{"formula": "TiC", "case": "film with its surfaces parallel to the (001) planes, about 9 Å thick, with Mo for the outermost Ti", "xc": "PW91", "WF [eV]": 3.93}
{"formula": "C49 ZrSi2", "case": "(001) face, 7.4 Å film", "xc": "PBE", "WF [eV]": 4.29, "experiment": "ZrSi2 (Cmcm): work function 3.95 eV"}
{"formula": "Ta2Nb2SSe7", "sg": "Cm", "case": "sheet, 1 layer", "xc": "PBE+D3(BJ)", "remark": "doubtful", "WF [eV]": 4.82}
{"formula": "Nb2SC", "sg": "Imm2", "case": "(010) face, 4.8 Å film", "xc": "BLYP", "WF [eV]": 3.79}
{"formula": "HfZr2N3", "sg": "P-3m1", "case": "(10-10) face, 5.6 Å film", "xc": "PBE", "WF [eV]": 3.78}
{"formula": "PtCu", "sg": "P4mm", "case": "(110) face, 5.8 Å film", "xc": "LDA", "WF [eV]": 5.66}
{"formula": "Rh3Te2", "sg": "Cmcm", "case": "(100) surface, 5.5 Å film", "xc": "PBE", "WF [eV]": 4.76}
{"formula": "PdNi3", "case": "(110) film, about 8 Å thick ({111} on the underlying cubic axes), with In for the outermost Pd", "xc": "r2SCAN", "remark": "doubtful", "WF [eV]": 4.72}
{"formula": "RuAl", "case": "film with its surfaces parallel to the (110) planes, about 11 Å thick", "xc": "PBEsol", "WF [eV]": 4.81}
{"formula": "ordered PtGe0.5Si0.5", "case": "film with its surfaces parallel to the (010) planes, about 12 Å thick (on the ordered crystal's own axes)", "xc": "PBEsol", "WF [eV]": 4.76}
{"formula": "Al2Cu", "sg": "C2/m", "case": "(100) face, 8.0 Å film", "xc": "PBEsol", "WF [eV]": 4.15}
{"formula": "α-Fe", "case": "(110) face, 7.9 Å film", "xc": "PBEsol", "WF [eV]": 4.95, "experiment": "work function 5 eV (single crystal, (110) face, clean surface)"}
{"formula": "TiZrPTe2", "case": "neutral V(Te) (next to 3 Ti) in a sheet, 35-atom cell", "xc": "PBEsol", "remark": "doubtful", "WF [eV]": 4.95}
{"formula": "Co2GaAl2", "sg": "P3m1", "case": "(11-20) face, 6.0 Å film", "xc": "PBEsol", "WF [eV]": 4.77}
{"formula": "Si5C", "sg": "Imm2", "case": "(100) face, 7.1 Å film", "xc": "PBE", "WF [eV]": 4.92}
{"formula": "TiSnS4", "sg": "C2/m", "case": "2D form, 2 layers", "xc": "PBE+D3(BJ)", "WF [eV]": 6.32}
{"formula": "MgTiO3", "case": "neutral Ti-on-Mg antisite in a sheet, 30-atom cell", "xc": "r2SCAN", "remark": "doubtful", "WF [eV]": 2.29}
{"formula": "W2MoSi6", "sg": "C2/m", "case": "(100) face, 5.9 Å film", "xc": "LDA", "WF [eV]": 4.97}
{"formula": "PdTe2", "sg": "P-3m1", "case": "(10-10) face, 7.1 Å film", "xc": "LDA", "WF [eV]": 5.03}
{"formula": "HfSnS2Se2", "case": "neutral Hf vacancy in a sheet, 36-atom cell", "xc": "PBE", "remark": "doubtful", "WF [eV]": 6.00}
{"formula": "C11b MoSi2", "case": "(001) face, 7.8 Å film", "xc": "PBE", "WF [eV]": 4.43, "experiment": "MoSi2 (I4/mmm): work function 4.73 eV"}
{"formula": "L12 Ni3Fe", "case": "(111) face, 4.0 Å film", "xc": "PBEsol", "WF [eV]": 5.11}
{"formula": "GeYSbTe4", "case": "neutral Sb(Y) in a sheet, 28-atom cell", "xc": "LDA", "remark": "doubtful", "WF [eV]": 4.29}
{"formula": "MnPt3", "case": "film with its surfaces parallel to the (111) planes, about 9 Å thick, with Mo for the outermost Mn", "xc": "PBE", "WF [eV]": 5.40}
{"formula": "As4P3I3", "sg": "Cm", "case": "2D form, 2 layers", "xc": "LDA", "remark": "doubtful", "WF [eV]": 4.99}
{"formula": "6R-TaS2", "sg": "R3m", "case": "2D form, 3 layers", "xc": "PBE+D3(BJ)", "WF [eV]": 5.09, "experiment": "TaS2 (P63/mmc): work function 5.6 eV"}
{"formula": "BiSbTe3", "sg": "R3m", "case": "2D form, 3 layers", "xc": "LDA+SOC", "WF [eV]": 5.03}
{"formula": "CuSe", "sg": "P4/nmm", "case": "2D form, 1 layer", "xc": "PBE+D3(BJ)", "WF [eV]": 5.64}
{"formula": "NbW2S6", "case": "2D form", "xc": "PBEsol", "WF [eV]": 5.79}
{"formula": "V2HfTa2C5", "sg": "Imm2", "case": "(010) surface, 6.6 Å film", "xc": "PBE", "WF [eV]": 3.66}
{"formula": "TlGaSeTe", "sg": "P-3m1", "case": "sheet, 2 layers", "xc": "PBE+D3(BJ)", "WF [eV]": 4.56}
{"formula": "B2 IrAl", "sg": "Pm-3m", "case": "(110) face, 6.3 Å film", "xc": "PBE", "WF [eV]": 5.01}